[PBEsol] Fe2Si3 in P-4c2, -0.75% uniaxial strain along [100]: mean atomic volume = 11.6 Å^3/atom
[PBE] SnGeO4 in Cmmm: mean atomic volume = 11.2 Å^3/atom
[PBE+U] Cu6V5LiO12 in C2: mean atomic volume = 10.6 Å^3/atom
[PET-MAD-S 1.6 (machine-learned potential)] lithium orthotellurate in R-3: mean atomic volume = 9.8 Å^3/atom; vs measured: volume 9.69 Å³/atom (diffraction)
[LAK] Ti2PbBaO6 in P4/mmm: mean atomic volume = 12.8 Å^3/atom
[PET-OMat-S (machine-learned potential)] V2Se5 in Pbam: mean atomic volume = 23.9 Å^3/atom
[SevenNet-l3i5 (machine-learned potential)] Ni3W2Si in P6_3/mmc, -0.5% axial strain in the [0001] direction: mean atomic volume = 12.3 Å^3/atom
[PBEsol] MnNd2O4 in Fmmm: mean atomic volume = 12.6 Å^3/atom
[PBEsol] magnesium indium oxide in I4/mmm: mean atomic volume = 11.5 Å^3/atom
[r²SCAN] CrNbW2N4 in P3m1, (0001) plane strained biaxially by -1%: mean atomic volume = 9.7 Å^3/atom
[LAK] MoW in Cmmm, (010) plane strained biaxially by +1.5%: mean atomic volume = 16.7 Å^3/atom
[PBE] NaKH4N2 in Pm, at 4.5 gigapascals: mean atomic volume = 10.3 Å^3/atom
[SevenNet-0 (machine-learned potential)] dysprosium aluminate in R-3c: mean atomic volume = 10.4 Å^3/atom
[PBE] CdMn in Pm-3m (remark: not the ground state): mean atomic volume = 17.7 Å^3/atom
[PBE] Co12PrB6 in R-3m: mean atomic volume = 10.1 Å^3/atom
[PBEsol] rock-salt strontium telluride: mean atomic volume = 36.2 Å^3/atom
[r²SCAN] CuMgPI in P4/mmm: mean atomic volume = 20.7 Å^3/atom
[GFN1-xTB (tight binding)] NiCo2Si6 in P-3m1, at 2 gigapascals: mean atomic volume = 13.8 Å^3/atom
[r²SCAN] InTe in Fm-3m, -3.6% biaxial strain in the (001) plane: mean atomic volume = 29.1 Å^3/atom; vs measured: unstrained InTe (Fm-3m): volume 29.22 Å³/atom (diffraction)
[RPBE] Al2PAs in P3m1, +3% axial strain in the [0001] direction: mean atomic volume = 23.0 Å^3/atom
[LDA] Ga2In2SeTe3 in Fmm2, (001) plane strained biaxially by -1.5%: mean atomic volume = 26.0 Å^3/atom
[PBE] zinc-blende GaAs in F-43m, +2.4% biaxial strain in the (110) plane: mean atomic volume = 24.6 Å^3/atom; vs measured: unstrained GaAs (F-43m): volume 22.59 Å³/atom (diffraction)
[PET-MAD-S 1.6 (machine-learned potential)] cubic perovskite SZO, at 6 gigapascals: mean atomic volume = 13.7 Å^3/atom; vs measured: SrZrO3 (Pnma) at ambient pressure: volume 13.79 Å³/atom (diffraction)
[PBEsol] InSc5Y2N8 in C222: mean atomic volume = 12.2 Å^3/atom